Simulation summary

copper indium ditelluride (CuInTe₂) [C2/m, no. 12], +1% biaxial strain in the (100) plane | GGA-PBE | mean atomic volume: 25 Å3/atom [measured: unstrained CuInTe2 (I-42d): volume = 29.33 Å³/atom (diffraction)]
CoZrP2 [P4/nmm] | MACE-MPA-0 (machine-learned potential) | mean atomic volume: 14 Å3/atom
Mo₃S₈W [Imm2, no. 44], -0.8% biaxial strain in the (010) plane | GFN1-xTB (tight binding) (remark: doubtful: it relaxed to a cell whose proportions differ from the given one's by over 8%) | mean atomic volume: 17 Å3/atom
AlAsGa₂P₂ [Imm2, no. 44] | DFT-LDA | mean atomic volume: 21 Å3/atom
rocksalt barium monotelluride | PET-OMAD-S (machine-learned potential) | mean atomic volume: 42 Å3/atom [measured: volume = 42.62 Å³/atom (diffraction)]
Pt2Ru2GeSi3 [Pm], +1.5% biaxial strain in the (001) plane | GGA-PBEsol | mean atomic volume: 15 Å3/atom
δ1-molybdenum mononitride, -1% uniaxial strain along [1-100] | GGA-PBE | mean atomic volume: 10 Å3/atom [measured: unstrained MoN (P63mc): volume = 10.01 Å³/atom (diffraction)]
rock-salt AgCl [Fm-3m], +2% biaxial strain in the (001) plane | r2SCAN+D3(BJ) | mean atomic volume: 21 Å3/atom [measured: unstrained AgCl (Fm-3m): volume = 21.33 Å³/atom (diffraction)]
copper (Cu) | PBEsol+SOC | mean atomic volume: 11 Å3/atom [measured: volume = 11.49 Å³/atom (180 K, diffraction)]
AuCrFePt [Pmm2, no. 25] | GGA-PBEsol | mean atomic volume: 14 Å3/atom
MgRuV₄ [I4/mcm, no. 140] | GGA-PBE | mean atomic volume: 16 Å3/atom
AlAs₅Ga₄ [Cm, no. 8], +2% uniaxial strain along [010] | GGA-PBE | mean atomic volume: 24 Å3/atom
O₆Pb₂SnTi [R3m, no. 160] | GGA-PBE | mean atomic volume: 13 Å3/atom
Co₆MgP₄ [P6̄m2, no. 187] | GGA-PBEsol | mean atomic volume: 11 Å3/atom [measured: volume = 11.62 Å³/atom (diffraction)]
B2 RuV | GGA-PBE | mean atomic volume: 14 Å3/atom [measured: volume = 13.50 Å³/atom (diffraction)]
Cd₅S₄Te [I4̄m2, no. 119] | PET-OMat-S (machine-learned potential) | mean atomic volume: 28 Å3/atom
AlAsIn₂P₂ [Cm, no. 8], +2% uniaxial strain along [010] | DFT-LDA | mean atomic volume: 24 Å3/atom
Pt [Fm-3m], at 4 GPa | GFN1-xTB (tight binding) | mean atomic volume: 17 Å3/atom [measured: Pt (Fm-3m) at ambient pressure: volume = 15.08 Å³/atom (diffraction)]
altaite (lead(II) telluride) | PW91 | mean atomic volume: 35 Å3/atom [measured: volume = 33.36 Å³/atom (120 K, diffraction)]
Mg₃Y₂Zn₅ [Amm2, no. 38] | r²SCAN | mean atomic volume: 20 Å3/atom
InGaP2 [P3m1], -1.2% biaxial strain in the (0001) plane | GFN1-xTB (tight binding) | mean atomic volume: 24 Å3/atom
As₃Ga₂In [Imm2, no. 44], +4.5% uniaxial strain along [001] | GFN1-xTB (tight binding) | mean atomic volume: 25 Å3/atom
MoReS₃Se [P3m1, no. 156], +1.5% biaxial strain in the (0001) plane | PBE+D3(BJ) | mean atomic volume: 18 Å3/atom
Pd₂Pt [I4/mmm, no. 139] | r²SCAN | mean atomic volume: 15 Å3/atom
GeO₈Si₃ [Pmmm, no. 47] | CHGNet 0.3.0+D3(BJ) (machine-learned potential) | mean atomic volume: 8 Å3/atom
N₂TaV [Imm2, no. 44] | GGA-PBE | mean atomic volume: 10 Å3/atom
omega-hafnium metal | GGA-PBE | mean atomic volume: 22 Å3/atom [measured: Hf (P63/mmc): volume = 22.35 Å³/atom (diffraction)]
C₃Pt₂Si₃Sn₂ [P3m1, no. 156] | rVV10 | mean atomic volume: 15 Å3/atom
Au₅PdSn₂ [Pmm2, no. 25] | r²SCAN | mean atomic volume: 18 Å3/atom
Li3MoI6 [Fm-3m], at 15 GPa | GGA-PBEsol | mean atomic volume: 25 Å3/atom
AlIn₅N₆ [R3, no. 146] | PET-OMAD-S (machine-learned potential) | mean atomic volume: 15 Å3/atom
HfN₄Si₂ [Cc, no. 9], at 4 GPa | GFN1-xTB (tight binding) | mean atomic volume: 11 Å3/atom